Computed values

When Ta8MnMo (P-1, no. 2) (2.5 GPa) is calculated with r²SCAN, the frequency of the lowest Γ-point optical mode (negative values denote imaginary frequencies) is 109.8 cm-1. We ran r²SCAN on MgZrRuRh (F-43m, no. 216) and found that its volume is 16.1 Å^3/atom. When K3GeSe3 (C2/m, no. 12) ((010) plane strained biaxially by -3.6%, remaining dimensions unchanged) is calculated with AK13, the computed VBM–CBM gap is 2.78 eV. We ran DFT-LDA on Li3TaO4 (C2/m) (-3% biaxial strain in the (001) plane, other dimensions held) and found that its computed direct band gap is 2.224 eV. Experimentally, unstrained Li3TaO4 (alloy, Fm-3m) has a smallest direct gap of 4.95 eV (diffuse reflectance). When ZrIr2As2 (I4/mmm, no. 139) is calculated with r²SCAN, the frequency of the lowest Γ-point optical mode (negative values denote imaginary frequencies) is -32.92 cm-1. When delafossite CoPdO2 (R-3m, no. 166) is calculated with r²SCAN, the near-Fermi-level density of states (DOS, window half-width ≈ 0.2 eV) is 0.122 states/eV per atom, the direction-averaged Drude plasma frequency is 3.775 eV, the intraband plasma frequency ω_p (E ∥ ab) is 4.619 eV, the ρ × λ (directional average) is 23.24 10⁻¹⁶ Ω m² and the basal-plane ρλ is 15.52 10⁻¹⁶ Ω m². Experiment gives it a plasma energy of 4.09 eV (single crystal, in the basal plane, Drude fit to the optical conductivity) and a plasma energy of 4.13 eV (in the basal plane, at 295 K, from the optical conductivity, on a single crystal). When LaAu2Pt3 (Cmmm, no. 65) is calculated with HSEsol, the near-Fermi-level density of states (DOS, window half-width ≈ 0.2 eV) is 0.386 states/eV per atom. When NaBaLaI6 (P3, no. 143) is calculated with WC (remark: doubtful), the electron effective mass is 7.89 m_e. When AgAlS2 (P3m1, no. 156) (ε_biax = +1.5% in the (11-20) plane) is calculated with DD-RSH-CAM, the computed direct band gap is 2.995 eV. When unstrained AgAlS2 (I-42d) is measured, the band gap is 3.13 eV (single crystal, room-temperature gap). We ran GGA-PBEsol on KCuSe (P-6m2, no. 187) and found that its volume is 23.4 Å^3/atom. In the lab, KCuSe (P63/mmc) shows a volume of 24.06 Å³/atom (diffraction). We ran PET-MAD-S 1.6 (machine-learned potential) on CGe (I212121) and found that its volume is 12.3 Å^3/atom. We ran r²SCAN on ZrTe3 (P21/m, no. 11) and found that its near-Fermi-level density of states (DOS, window half-width ≈ 0.4 eV) is 0.281 states/eV per atom. We ran r2SCAN+D3(BJ) on Y3Ge2 (R-3m, no. 166) and found that its frequency of the lowest Γ-point optical mode (negative values denote imaginary frequencies) is 67.40 cm-1. When Mg6TiO8 (Fm-3m, no. 225) is calculated with MS1, the formation energy is -2.92 eV/atom. We ran r²SCAN on RbCu3O2 (P-3m1) and found that its frequency of the lowest Γ-point optical mode (negative values denote imaginary frequencies) is 45.81 cm-1, its lattice thermal conductivity (κ_xx + κ_yy + κ_zz)/3 at 300 K is 1.066 W/mK, its lattice thermal conductivity κ_⊥ (normal to c) at 300 K is 1.412 W/mK, its κ_L,c(300 K) is 0.374 W/mK and its average κ_L at 300 K (isotopically pure) is 1.076 W/mK. When MnTe (P42/mnm, no. 136) is calculated with MS-B86bl (remark: not the ground state), the total magnetic moment per atom is 2.50 μB/atom.